Simulation summary

Al5InAs6 (Cm), (010) surface, 6.1 Å film by PET-OMAD-S (machine-learned potential) => surface energy 0.79 J/m²
wurtzite aluminum nitride(11-20) slab (P63mc, no. 186), 6.3 Å film by DFT-PBE => electron affinity 3.06 eV; vs experiment: AlN (P63mc): electron affinity = 1.9 eV
delta-tungsten mononitride (P-6m2, no. 187), neutral W vacancy, 36-atom cell by DFT-PBEsol => mean outward shift of the defect site's first shell of neighbours 0.043 Å, largest shift of a host atom 0.146 Å
Rh, (111) film, about 11 Å thick, with Au for the outermost Rh by SCAN => computed band gap 0.00 eV
MgCuAl2, (001) film, about 11 Å thick, with Tl for the outermost Al by r2SCAN+D4 => work function 4.17 eV
Mn2Fe3 (Fmmm), (001) surface, 9.9 Å film by DFT-r2SCAN => magnetic moment 1.92 μB per atom
GeSi4C4Sn (P3m1, no. 156), N substitutional on C (site 1 of 4), 1 in 12 by DFT-PBEsol (remark: doubtful: it includes the strain energy of another functional's geometry) => substitution energy -0.40 eV
ferroelectric sodium nitrite(010) slab, 5.4 Å film by DFT-r2SCAN => electron affinity 3.78 eV
HfTaCN (R3m, no. 160), neutral N vacancy, 28-atom cell, from the pure elements by PET-OMat-S (machine-learned potential) => formation energy 2.17 eV
Sn4S5Se3 (P3m1), Ta substituting for Sn (site 2 of 4), 25% Ta by DFT (LDA) (remark: doubtful) => net spin moment of the cell 0.088 μB, largest spin moment on one atom 0.037 μB
InSb (indium(III) antimonide), film with its surfaces parallel to the (110) planes, about 12 Å thick, with P for the outermost Sb by DFT-PBEsol => mean distance to the nearest neighbour 2.680 Å, height between the outermost atoms 9.002 Å, distance from a replaced site to the nearest atom of the rest of the film 2.552 Å
Ru3Ag (P4/mmm), (110) surface, 7.6 Å film by MACE-MPA-0 (machine-learned potential) => surface energy 1.99 J/m²
Ga2NP (P3m1, no. 156), neutral antisite Ga on the P sublattice (site 3 of 3), 36-atom cell by DFT-PBEsol => mean outward shift of the defect site's first shell of neighbours 0.050 Å, largest shift of a host atom 0.141 Å
SiO2 (silicon dioxide), film with its surfaces parallel to the (100) planes, about 8 Å thick by HSE06@PBE => computed band gap 6.51 eV
Li18Si5Ge3 (P3m1, no. 156) by PET-OMat-S (machine-learned potential) => bulk modulus 37 GPa
W2TiVO8(010) slab (Cmmm, no. 65), 6.9 Å film by DFT-PBE (remark: doubtful) => density of states within about 0.2 eV of the Fermi level 0.824 states/eV per atom
Al2Ga2SbAs3 (Cmm2) by DFT (LDA) => longitudinal speed of sound in a polycrystal 5.090 km/s, transverse speed of sound in a polycrystal 2.930 km/s, elastic Debye temperature 337.4 K
ZnTiO2Cl2, Br substitutional on Cl (next to 2 Ti) in a sheet, 1 in 8 by DFT-PBEsol (remark: doubtful) => electron affinity 5.28 eV
TiSi (titanium monosilicide) (Cmmm, no. 65) by optB88-vdW => density of states within about 0.4 eV of the Fermi level 0.585 states/eV per atom
zinc blende aluminum arsenide (F-43m, no. 216) by DFT (LDA) => volume 22.4 Å³ per atom; vs experiment: volume = 22.67 Å³/atom (diffraction)
Au (gold) (Fm-3m, no. 225), (111)-oriented surface, 9.4 Å film by DFT-PBE (remark: doubtful: it includes the strain energy of another functional's geometry) => surface energy 1.02 J/m²; vs experiment: Au (fcc, Fm-3m): mean surface energy = 1.4 J/m²
Ga2SeS (P3m1), neutral Se vacancy (site 1 of 2), 32-atom cell, from the pure elements by PET-MAD-S 1.6+D3(BJ) (machine-learned potential) => formation energy 3.17 eV
FeCoNi (P3m1, no. 156) by DFT-PBEsol => volume 10.6 Å³ per atom
PtNiAl3(11-20) slab (P3m1, no. 156), 8.2 Å film by DFT-r2SCAN => density of states within about 0.2 eV of the Fermi level 0.316 states/eV per atom